hybrid DFT (HSE06) run on Sr6ZrO8 in Fm-3m, at 6 GPa finished: calculated energy gap = 5.44 eV
HISS+SOC run on cubic Au4MgSn in F-43m finished: calculated energy gap = 0.00 eV
DFT (LDA) run on orthorhombic Al2B2GaN5 in Imm2, at 2 GPa finished: calculated energy gap = 2.74 eV
GW (G0W0@HSE06) run on tetragonal ordered Mg0.5Zn0.5C2N2S2 in I-4 finished: calculated energy gap = 7.01 eV
HSE12s run on rhombohedral GaSb in R-3m, uniaxially strained by -2% along [0001] finished: calculated energy gap = 0.53 eV; vs lab value: unstrained GaSb (zincblende, F-43m): band gap 0.67 eV (300 K)
hybrid DFT (HSE06) run on monoclinic SSeTa in P2/m finished: calculated energy gap = 0.00 eV; vs lab value: SSeTa (1T, P-3m1): band gap 0 eV (a metal, no gap)
hybrid DFT (HSE06) run on tetragonal CHfOZr in P4/mmm, at the lattice parameters of HfZrCN finished: calculated energy gap = 0.00 eV
hybrid DFT (HSE06) run on HfZr2GeC4 in P3m1 finished: calculated energy gap = 1.38 eV
SCAN run on rhombohedral ordered Sn0.5Ge0.5S0.5Se0.5 in R3m, at 1 GPa finished: calculated energy gap = 0.36 eV
hybrid DFT (HSE06) run on AlB2-type B2Zr, +2.25% shear deformation between [11-20] and [1-100] finished: calculated energy gap = 0.00 eV
hybrid DFT (HSE06) run on rhombohedral Cl2IK in R-3m, at the lattice parameters of RbICl2 finished: calculated energy gap = 3.28 eV
hybrid DFT (HSE06) run on triclinic CuO4W (remark: not the ground state) finished: calculated energy gap = 2.93 eV; vs lab value: band gap 2.3 eV (triclinic, wolframite-related, 300 K, optical absorption)
HSE06+D3(BJ) run on Zr3S3SeTe2 in Cm finished: calculated energy gap = 0.86 eV
DFT (r2SCAN) run on triclinic Ag2BiBr4Cl2Na in P1 finished: calculated energy gap = 2.71 eV
r2SCAN+D3(BJ) run on monoclinic CuRhTe4 in P2/m, uniaxial strain ∥ [100]: +1.6%, transverse dimensions constant finished: calculated energy gap = 0.00 eV
hybrid DFT (HSE06) run on CdGaSbTe in R3m finished: calculated energy gap = 0.60 eV
DFT (PBEsol) run on hexagonal CN4Nb4W in P-6m2 finished: calculated energy gap = 0.00 eV
DFT (r2SCAN) run on zinc blende GaN in F-43m, +4.5% shear deformation between [110] and [001] finished: calculated energy gap = 1.98 eV; vs lab value: unstrained GaN (zincblende, F-43m): band gap 3.3 eV (0 K, direct)
HSE12s run on CaSc2AlO in P4/mmm finished: calculated energy gap = 0.00 eV
hybrid DFT (HSE06) run on rhombohedral CTa2 in R-3m finished: calculated energy gap = 0.00 eV; vs lab value: CTa2 (hexagonal L'3 type, P63/mmc): band gap 0 eV (a metal, no gap)
DFT (PBEsol) run on rhombohedral F6NiSc in R-3, at 3 GPa finished: calculated energy gap = 0.00 eV
HISS+SOC run on tetragonal CuPd2Sn in P4/mmm finished: calculated energy gap = 0.00 eV
SCAN run on tetragonal AuCu3Ni2 in P4/mmm finished: calculated energy gap = 0.00 eV
SCAN0 run on rhombohedral CdILiSe in R3m, at the lattice parameters of LiHgSeI finished: calculated energy gap = 3.24 eV
hybrid DFT (HSE06) run on tetragonal Cu3Ir in I4/mmm finished: calculated energy gap = 0.00 eV
optB86b-vdW run on YAu4 in I4/mmm finished: calculated energy gap = 0.00 eV
HSE12s run on tetragonal AlNbO4 in I41md, +0.75% shear deformation between [001] and [100] finished: calculated energy gap = 4.06 eV
DFT (r2SCAN) run on tetragonal AuRh4 in I4/m finished: calculated energy gap = 0.00 eV
hybrid DFT (HSE06) run on orthorhombic CsIO3 in Pmn21 finished: calculated energy gap = 3.81 eV; vs lab value: CsIO3 (R3m): band gap 4.2 eV (powder)
hybrid DFT (HSE06) run on tetragonal AgAuHf8Rh2 in I4/mmm finished: calculated energy gap = 0.00 eV
HISS run on trigonal Nb2Se4Te2Zr in P3m1 finished: calculated energy gap = 0.00 eV
DFT (PBEsol) run on tetragonal BeS in P42/mnm finished: calculated energy gap = 3.11 eV; vs lab value: BeS (F-43m): band gap 5.5 eV